Simulation summary

compound	symmetry	case	method	remark	calculated lowest direct band-gap energy E$_{dir}$ [eV]	expt.
monoclinic Ti$_2$In$_2$O$_7$ (1 1 0) surface	C2/m	5.2 Å thick layer	HSE06	-	4.521	-
monoclinic TiHfS$_2$Se$_2$	Pm	sheet, 1 layer thick	HSE06+D3	-	0.823	-
rhombohedral BiAsSe$_3$	R3m	sheet, 1 layer thick	HSE06	-	1.631	-
orthorhombic BiCaO$_2$I (1 1 0) surface	Cmcm	5.2 Å thick layer	HSE06	-	4.303	-
rhombohedral ThOI$_2$	R3m	sheet, number of layers: 4	HSE12	-	2.757	-
trigonal ZnCd$_2$Se$_3$ (10$\bar{1}$0) surface	P31m	6.3 Å thick layer	HSE06	-	2.885	bulk ZnCd2Se3 (alloy, P63mc): band gap 1.99 eV (295 K, photoluminescence)
orthorhombic Bi$_2$ZnCaBa (1 0 0) surface	Cmc2$_1$	9.5 Å thick layer	HSE06	-	0.778	-
monoclinic Ge$_2$Sb$_2$SeTe$_4$ (0 1 0) surface	Cm	8.9 Å thick layer	HSEsol	-	0.525	Ge2Sb2SeTe4 (alloy, R-3m): band gap 0.59 eV (film, FTIR reflectance and ellipsometry)
tetragonal SnAg$_2$BeS$_4$ (1 0 0) surface	I$\bar{4}$2m	7.9 Å thick layer	HISS	-	1.942	-
zircon lutetium vanadate (1 0 0) surface	-	7.0 Å thick layer	PBEsol	-	3.201	bulk LuVO4 (I41/amd): band gap 3.76 eV (optical absorption)
Rb2HfCl6	R-3	(0001) surface, 11.6 Å film	N12-SX	-	5.687	-
monoclinic Ba$_2$CN$_2$I$_2$ (0 1 0) surface	C2/m	9.5 Å thick layer	HSE06	-	4.142	-
KLiZnTe2	C2/m	(100) surface, 18.0 Å film	HSE06	-	2.401	-
orthorhombic NbRbS$_3$ (0 1 0) surface	Cmc2$_1$	12.2 Å thick layer	HSE06	-	0.486	-
monoclinic Cd$_5$STe$_4$	Cm	-	HSE06	-	1.388	-
BaSrZnP2	Cmc21	-	r2SCAN	-	1.090	-
orthorhombic ZnCd$_2$S$_2$Te (1 0 0) surface	Imm2	6.2 Å thick layer	sX-LDA	doubtful: the cells may differ in a second way, such as a distortion that only some of them made, so their differences needn't come from the stated change	2.000	-
Ga4TeSeS2	Pm	sheet, 2 layers	mTASK	-	2.401	-
Mo4Se7S	R3m	sheet, 2 layers	mBEEF	-	1.518	-
Zn3SSe2	I-4m2	(100) surface, 7.8 Å film	HSE06	-	3.026	-
tetragonal Al$_2$SrTe$_4$ (1 0 0) surface	I422	4.1 Å thick layer	PBEsol	-	2.241	-
Sc2InN3	C2/c	-	HSE06	-	2.625	-
orthorhombic Zn$_2$MgS$_2$Te (1 0 0) surface	Imm2	8.0 Å thick layer	HISS	-	3.034	-
In4S3Se3	C2	(100) surface, 9.8 Å film	TM	-	1.078	-